ZrTiS4 in P-4m2, #115, at a pressure of 8 GPa by HSE06+D3(BJ) -> calculated band gap 0.75 eV
WMoSe4 in P-3m1, #164 by HSE06@PBE -> calculated band gap 1.31 eV [measured: Mo0.5W0.5Se2 (monolayer, P63/mmc): optical gap = 1.65 eV (monolayer, 12 K, photoluminescence)]
aluminum tantalate in Cmmm, #65 by WC -> calculated band gap 1.83 eV
w-BN in P63mc by HSE -> calculated band gap 6.58 eV [measured: BN (hexagonal, P63/mmc): band gap = 6.0 eV (direct)]